Calculated properties

Task: estimate the GGA-PBE result for Cd<sub>2</sub>STe (space group P4/mmm).
Answer: V/N 24.9 Å³/atom

Task: estimate the GGA-PBEsol result for Si<sub>2</sub>CGe (space group P3m1).
Answer: V/N 14.9 Å³/atom

Task: estimate the PET-MAD-S 1.6 (machine-learned potential) result for Ag<sub>2</sub>CaBaSi<sub>2</sub> (space group Pmm2).
Answer: V/N 25.4 Å³/atom

Q: What does GGA-PBE give for Ba2PbSnO6 (space group Fm-3m)?
A: The V/N is 15.4 Å³/atom.

Q: What does PBEsol+D3 give for zinc monoxide (space group P6<sub>3</sub>/mmc) (remark: doubtful: it relaxed to a cell whose proportions differ from the given one's by over 8%)?
A: The V/N is 12.7 Å³/atom.
Experimentally, ZnO (P63mc) has a volume of 11.80 Å³/atom (diffraction).

Task: estimate the r²SCAN result for cubic barium metatitanate (+1.2% (001) biaxial strain).
Answer: V/N 13.0 Å³/atom
In experiments on unstrained BaTiO3 (Pm-3m), the volume is 13.61 Å³/atom (diffraction).

Q: What does r²SCAN give for Si2N2O (space group Cmc21) (-2% biaxial strain in the (010) plane)?
A: The V/N is 11.5 Å³/atom.
In experiments on unstrained Si2N2O (Cmc21), the volume is 11.81 Å³/atom (diffraction).

Q: What does MACE-MPA-0 (machine-learned potential) give for NaMgGaO3 (space group C2/c, #15)?
A: The V/N is 12.4 Å³/atom.

Task: estimate the PET-OMat-S (machine-learned potential) result for ZrSi<sub>2</sub>N<sub>4</sub> (space group R3m).
Answer: V/N 10.7 Å³/atom

Q: What does MACE-MPA-0 (machine-learned potential) give for Ti<sub>2</sub>ZrBa<sub>3</sub>O<sub>9</sub> (space group P-3m1)?
A: The V/N is 13.8 Å³/atom.

Task: estimate the PBE+D3(BJ) result for VTaSe<sub>5</sub> (space group Pm) (+2% (001) biaxial strain).
Answer: V/N 28.5 Å³/atom

Q: What does r²SCAN give for HfLaNO<sub>2</sub> (space group Pmma)?
A: The V/N is 14.0 Å³/atom.

Q: What does r²SCAN give for SnSi<sub>3</sub>O<sub>8</sub> (space group P2/m) (under uniaxial strain of +1.5% in the [001] direction)?
A: The V/N is 8.9 Å³/atom.

Q: What does PET-OMAD-S (machine-learned potential) give for Nb<sub>4</sub>AsP<sub>3</sub> (space group Fdd2)?
A: The V/N is 16.0 Å³/atom.

Task: estimate the CHGNet 0.3.0 (machine-learned potential) result for TiVO4 (space group Pmmm) (-1% biaxial strain in the (001) plane).
Answer: V/N 10.4 Å³/atom

Task: estimate the MACE-MPA-0 (machine-learned potential) result for Zr<sub>2</sub>HfO<sub>6</sub> (space group Immm).
Answer: V/N 11.3 Å³/atom

Q: What does GGA-PBEsol give for Ga4BAs2Sb3 (space group R3m)?
A: The V/N is 24.7 Å³/atom.

Task: estimate the DFT-LDA result for pyrite-type iron ditelluride (space group Pa-3).
Answer: V/N 19.8 Å³/atom
Experiment gives FeTe2 (Pnnm) a volume of 21.44 Å³/atom (diffraction).

Q: What does PET-OMAD-S (machine-learned potential) give for Zn<sub>3</sub>SeTe<sub>2</sub> (space group P3m1)?
A: The V/N is 26.1 Å³/atom.

Task: estimate the SevenNet-0 (machine-learned potential) result for Co<sub>2</sub>MoTi<sub>3</sub> (space group Fmm2) (under uniaxial strain of +2% in the [100] direction).
Answer: V/N 14.5 Å³/atom

Task: estimate the EAM (force field) result for Al<sub>2</sub>Ni<sub>2</sub>CoTi (space group Amm2).
Answer: V/N 13.7 Å³/atom

Task: estimate the GGA-PBE result for TaWAs4 (space group Cmmm).
Answer: V/N 16.6 Å³/atom

Task: estimate the SevenNet-0 (machine-learned potential) result for Zr<sub>2</sub>LaNaO<sub>6</sub> (space group P4/mmm).
Answer: V/N 14.4 Å³/atom

Q: What does GGA-PBE give for TiHfPb<sub>2</sub>O<sub>6</sub> (space group P4/mmm)?
A: The V/N is 13.5 Å³/atom.